First-principles data

ordered Ge0.25Si0.75O2 in P3, +0.8% uniaxial strain along [0001]; HSE06+D3(BJ); calculated band gap Eg 6.6 eV
ScAlIn2N4 in P2/m, -1% biaxial strain in the (001) plane; GLLB-SC; calculated band gap Eg 2.0 eV
alpha-cesium tin iodide; DFT (PBEsol); unit-cell parameter a 6.158 Å; calculated density 4.496 g/cm3; avg. NN distance rNN 3.334 Å; vs experiment: a = 6.219 Å (α, cubic perovskite, high-temperature phase, stable above 426 K)
TlAu3S2 in C2/m; DFT (PBE); E_f -0.1 eV/atom
VMo3N4 in P-3m1, +2% biaxial strain in the (0001) plane; DFT (PBEsol); DOS near EF (about ±0.2 eV) 0.436 states/eV per atom; E_strained − E_unstrained 15.75 meV per atom; mean in-plane stress σ∥ (positive = tensile) 13.11 GPa
Sc2Ni2Sn in P4/mbm; PET-OMAD-S (machine-learned potential); mean atomic volume 16 Å³ per atom; vs experiment: volume = 17.00 Å³/atom (diffraction)
SnZnTe2 in P-6m2; PW91; hole eff. mass (directional harmonic avg.) 0.595 m_e
PdCo2Pt3Ni2 in P4mm; RPBE; total magnetic moment per atom 0.9 Bohr magnetons per atom
ordered Rb0.5Li0.5F in C2/c, +1% uniaxial strain along [100]; DFT (PBEsol); E_strained − E_unstrained 0.241 meV per atom; uniaxial stress (tension positive) 0.503 GPa
copper disulfide in Pnnm; revPBE; mean atomic volume 17 Å³ per atom; vs experiment: CuS2 (P21): volume = 15.50 Å³/atom (293 K, diffraction)
La2PbSnO6 in P4/mmm; SevenNet-l3i5 (machine-learned potential); E_f -1.9 eV/atom
BN, sheet; RPBE; IP 5.7 eV
ordered Sn0.25Ge0.5Si0.25O2 in P2/m; RPBE; me* 0.26 m_e
Mg3MnZn2O6 in P3m1, P3m1 order with 12% unlike pairs; DFT (PBEsol); total magnetic moment per atom 0.4 Bohr magnetons per atom
ordered In0.5Ga0.25Al0.25P in Cm, -3% biaxial strain in the (001) plane; r2SCAN meta-GGA; largest Ga–ligand distance in the first coordination shell 2.362 Å; strain perpendicular to the (001) plane 2.509 %
HgMnS2 in P3m1; DFT-LDA (remark: not the ground state); Voigt–Reuss–Hill shear modulus 14.96 GPa; VRH Young's modulus 41.86 GPa; elastic stiffness coefficient c11 90.67 GPa; elastic stiffness coefficient c12 61.92 GPa; elastic stiffness coefficient c13 52.89 GPa; elastic stiffness coefficient c33 106.9 GPa
CdHgSTe in P3m1; r2SCAN+rVV10; mean atomic volume 30 Å³ per atom
CoNiSi in P6_3/mmc, on the lattice of PdNiSi; DFT-LDA; total magnetic moment per atom 0.0 Bohr magnetons per atom
MoGeSi in I4mm, +4.5% uniaxial strain along [110]; DFT (PBE); unit-cell parameter a 3.346 Å; c-axis lattice parameter 8.030 Å; calculated density 7.274 g/cm3; avg. NN distance rNN 2.622 Å; minimum distance from Mo to its nearest neighbors 2.633 Å; largest Mo–ligand distance in the first coordination shell 2.772 Å
HfZrVN3 in P3m1, +4.5% shear strain between [11-20] and [0001]; DFT-LDA (remark: doubtful); DOS near EF (about ±0.2 eV) 0.502 states/eV per atom
MoReS2Se2 in P3m1; PBE+D3(BJ); total magnetic moment per atom 0.0 Bohr magnetons per atom
SiGe in P63mc, -3% biaxial strain in the (11-20) plane; Tersoff (force field); mean atomic volume 20 Å³ per atom
B3 silver chloride, +1% uniaxial strain along [110]; RPBE; mean atomic volume 30 Å³ per atom; vs experiment: unstrained AgCl (Fm-3m): volume = 21.33 Å³/atom (diffraction)
HfZr2N3 in I4/mmm; DFT (PBEsol); unit-cell parameter a 3.205 Å; c-axis lattice parameter 13.61 Å; calculated density 9.573 g/cm3; avg. NN distance rNN 2.244 Å; minimum distance from N to its nearest neighbors 2.221 Å; largest N–ligand distance in the first coordination shell 2.298 Å
ordered Sn0.25Si0.75 in P-3m1; SCAN; mean atomic volume 23 Å³ per atom
Nb3AlC2 in P6_3/mmc, -1.5% uniaxial strain along [0001], other dimensions held; DFT (PBEsol); avg. NN distance rNN 2.277 Å; minimum distance from C to its nearest neighbors 2.156 Å; largest C–ligand distance in the first coordination shell 2.214 Å
ordered ReS0.5Se1.5 in P3m1; PBE+D3(BJ); calculated density 9.664 g/cm3; avg. NN distance rNN 2.485 Å; unit-cell parameter a 3.164 Å; c-axis lattice parameter 25.42 Å; avg. NN distance at the Re site (6 neighbors) 2.504 Å
Be2CuZnAl2 in Pm; DFT (PBE); DOS near EF (about ±0.4 eV) 0.248 states/eV per atom
Zn2SbI in P-6m2, at 0.5 GPa; PET-OMat-S (machine-learned potential); mean atomic volume 26 Å³ per atom
NaVO2 in C2/m; vdW-DF; DOS near EF (about ±0.4 eV) 0.521 states/eV per atom; largest single-site spin moment (m_max) 1.593 Bohr magnetons; vs experiment: ordered moment = 0.98 μB (powder, for V)
PbReSe4 in P3m1, at 1.5 GPa; rev-vdW-DF2; mean atomic volume 23 Å³ per atom
MoVS4 in P-6m2; rev-vdW-DF2; mean atomic volume 17 Å³ per atom